When Ni<sub>4</sub>Pt<sub>2</sub>Si<sub>3</sub> (Amm2, No. 38) is calculated with PBE, the formation energy is -0.57 eV per atom.

We ran r2SCAN+D3(BJ) on TaW2MoS8 (Pmm2) and found that its formation energy is -1.08 eV per atom.

We ran PBE on a hafnium dopant on an iron site in a sheet of FeCl<sub>3</sub> (1 in 8) (remark: doubtful) and found that its substitution energy is -5.93 eV.

We ran PBE on the (100) face of BaClBr (P4/nmm, No. 129) (12.3 Å film) and found that its electron affinity is 2.51 eV.

We ran BLYP on the (11-20) face of MgAg (R-3m, No. 166) (4.5 Å film) and found that its density of states within about 0.2 eV of the Fermi level is 0.388 states/eV per atom.

We ran PBE+D3(BJ) on a 2D slab of Pt<sub>2</sub>Se<sub>3</sub>Te (P3m1, No. 156) (1 layer) (remark: doubtful: the gap is so narrow that the bands may be crossed or inverted) and found that its theoretical band gap is 0.04 eV.

When PdMg3 (Pm-3m) is calculated with EAM (force field), the volume is 20.3 Å³ per atom. In the lab, PdMg3 (P63cm) shows a volume of 19.39 Å³/atom (293 K, diffraction).

When the (10-10) surface of 2H-SiC (P63mc) (16.1 Å film, hydrogen-capped) is calculated with HSE06@PBE, the ionization potential is 5.51 eV.